Q: What does DFT-r2SCAN give for CoGa6Ni4 (space group P4/mmm)?
A: The formation energy per atom is -0.31 eV atom⁻¹.

Q: What does r2SCAN+rVV10 give for LaLiO2 (space group P4/mmm)?
A: The net magnetization is 0.00 μB/atom.

Task: estimate the r2SCAN+U result for β-FeNaO2.
Answer: formation energy per atom -1.80 eV atom⁻¹
Experiment gives it a formation enthalpy of -1.809 eV/atom (orthorhombic, 298 K).

Q: What does DFT-r2SCAN give for AgSbTe2 (space group R-3m)?
A: The atomic volume is 28.4 Å3/atom.
Measurements on AgSbTe2 (P4/mmm) find a volume of 27.91 Å³/atom (293 K, diffraction).

Q: What does r2SCAN+rVV10 give for Cs4Zr3Br12 (space group R-3m)?
A: The mass density is 4.58 g/cc and the cohesive energy per atom is 3.84 eV atom⁻¹.

Task: estimate the r2SCAN+rVV10 result for F8SnTi (space group P2/c).
Answer: atomic volume 13.3 Å3/atom

Task: estimate the r2SCAN+rVV10 result for Cl4Na2Pd (space group P4/mmm).
Answer: mass density 3.03 g/cc, signed distance to the hull of all other phases (positive above) 33 meV atom⁻¹ and cohesive energy per atom 3.21 eV atom⁻¹

Task: estimate the DFT-r2SCAN result for ZnTe (space group F-43m).
Answer: mass density 5.60 g/cc and signed distance to the hull of all other phases (positive above) -403 meV atom⁻¹
In experiments on it, the density is 5.636 g/cm³ (zincblende).

Task: estimate the DFT-r2SCAN result for As2CoFeNa (space group Pmmn).
Answer: formation energy per atom -0.27 eV atom⁻¹

Task: estimate the DFT-r2SCAN result for TiFeH4 (space group R-3m).
Answer: site magnetic moment (max.) 2.42 μ_B, magnetization 0.00 T, absolute DOS spin polarization at E_F 0.0 % and energy advantage of parallel spin alignment over the best alternative arrangement -73.1 meV per magnetic atom

Task: estimate the DFT-r2SCAN result for Co2GaMn5 (space group Pmn21).
Answer: site magnetic moment (max.) 3.61 μ_B, magnetization 0.00 T, absolute DOS spin polarization at E_F 0.0 % and energy advantage of parallel spin alignment over the best alternative arrangement -71.7 meV per magnetic atom

Q: What does DFT-r2SCAN give for CdCuO4V (space group Cmcm)?
A: The formation energy per atom is -1.79 eV atom⁻¹.